Simulation summary

crystal; space group; case; method; calculated minimum direct energy gap [eV]; measured
c-boron nitride; -; uniaxial [110] strain of +2.4%, laterally clamped; GW (G₀W₀@PBE); 10.44; BN (hexagonal layered, P63/mmc): smallest direct gap = 6.36 eV (film, 300 K, photocurrent excitation spectroscopy)
rock-salt lead monotelluride; Fm-3m; -2.4% [001] uniaxial strain; DFT-PBE; 0.820; unstrained PbTe (rocksalt, Fm-3m): smallest direct gap = 0.32 eV (300 K)
CdB₂I₈; P-3m1; in the unit cell of MgB₂I₈; HSE06@PBE; 1.281; -
lead zirconate titanate 50/50; Pmm2; +1.5% isotropic strain within the (010) plane; PBE0; 4.360; -